Computed values

WC predicts that NiMgAs [F-43m] (on the lattice of NiZnAs) has a net magnetization of 0.00 μB per atom.
r²SCAN gives AmO2 [Fm-3m] a softest optical mode frequency at q = 0 (negative if unstable) of 343.1 1/cm.
r²SCAN predicts that langasite-type Sr3Al3Si2NbO14 (remark: doubtful) has an electron effective mass of 2.74 mₑ.
When unstrained NpOSe (P4/nmm) is measured, the volume is 17.31 Å³/atom (100 K, diffraction). PBEsol predicts that NpOSe [P4/nmm] (under uniaxial strain of +1.6% in the [100] direction) has a volume per atom of 16.8 Å³/atom.
PBEsol predicts that ordered NbAl0.5Ga0.5 [P2/c] has a volume per atom of 16.4 Å³/atom.
r²SCAN predicts that SrCaNi8Sn4 [I422] (+0.8% biaxial strain in the (110) plane) has a volume per atom of 16.7 Å³/atom.
r²SCAN predicts that Sr2PI [R-3m] has an E_f of -1.74 eV per atom.
PBEsol gives Tl2CdPbS4 [P4/nbm] an energy relative to the I-42m ordering of 1.483 meV atom⁻¹.
TM predicts that PdAuIn2 [P-3m1] has an E_f of -0.29 eV per atom.
BEEF-vdW predicts that Ca2IrO4 [I4/mmm] has a D(E) averaged from about 0.2 eV below to about 0.2 eV above EF of 0.558 states/eV per atom, a Hill-averaged shear modulus GH of 50.71 GPa, a Young's modulus E in the Hill approximation of 135.8 GPa, a second-order elastic constant C11 of 222.0 GPa, a second-order elastic constant C12 of 138.1 GPa and a second-order elastic constant C13 of 70.67 GPa.
PBEsol predicts that InSbSe2 [P4/mmm] has a softest optical mode frequency at q = 0 (negative if unstable) of 31.87 1/cm.
HSE06 gives RbGdTe2 [R-3m] a largest local spin magnetic moment μ_spin of 6.884 Bohr magnetons.
r²SCAN gives silver zinc tin sulfide [I-42m] a calculated lowest direct band-gap energy E_dir of 0.670 eV.
r²SCAN gives La2CuAu3In4 [P-4m2] an E_f of -0.61 eV per atom.
HSE06 gives WMoRuNi [Pmm2] a D(E) averaged from about 0.2 eV below to about 0.2 eV above EF of 0.627 states/eV per atom and a Fermi velocity averaged over the Fermi surface of 5.144 10⁵ m/s.
SG4 gives AgZnNbO4 [I-4] (-0.75% biaxial strain in the (001) plane) a calculated energy gap of 2.00 eV.
PBEsol gives WMo2Ni [P4/mmm] a D(E) averaged from about 0.2 eV below to about 0.2 eV above EF of 0.797 states/eV per atom, a Fermi velocity averaged over the Fermi surface of 5.270 10⁵ m/s, a Hill-averaged shear modulus GH of 86.13 GPa, a Young's modulus E in the Hill approximation of 233.9 GPa, a second-order elastic constant C11 of 321.9 GPa and a second-order elastic constant C12 of 248.5 GPa.
SevenNet-0 (machine-learned potential) gives Ag3SO4F [P-43m] an incompressibility of 53 GPa.
HSE06 predicts that TiWAl10 [P312] (+0.5% biaxial strain in the (0001) plane) (remark: doubtful) has a net magnetization of 0.11 μB per atom.
EAM (force field) gives AuCu5 [Pmmn] (under uniaxial strain of -1.5% in the [001] direction) an E(ε) − E(0) of 1.418 meV atom⁻¹ and a uniaxial stress σ (positive in tension) of -2.496 GPa.
vdW-DF3-opt2 gives iron monosilicide [Pm-3m] ((111) plane strained biaxially by +1.5%, remaining dimensions unchanged) an E(ε) − E(0) of 7.674 meV atom⁻¹ and a mean in-plane stress σ∥ (positive = tensile) of 7.583 GPa.
rMS-RPBEl predicts that Re4Fe2PtNi3 [P4mm] has a D(E) averaged from about 0.2 eV below to about 0.2 eV above EF of 0.931 states/eV per atom, a spin polarization near the Fermi level of 6.34 % and a largest local spin magnetic moment μ_spin of 2.081 Bohr magnetons.
HSE06 predicts that ordered Sn1.5GeSi0.5N4 [R3m] (under uniaxial strain of -0.5% in the [1-100] direction) has an electron effective mass of 0.25 mₑ.
HSE06+D3 predicts that CBrN [Pmmn] (under 1.5 GPa pressure) has a softest optical mode frequency at q = 0 (negative if unstable) of 54.48 1/cm.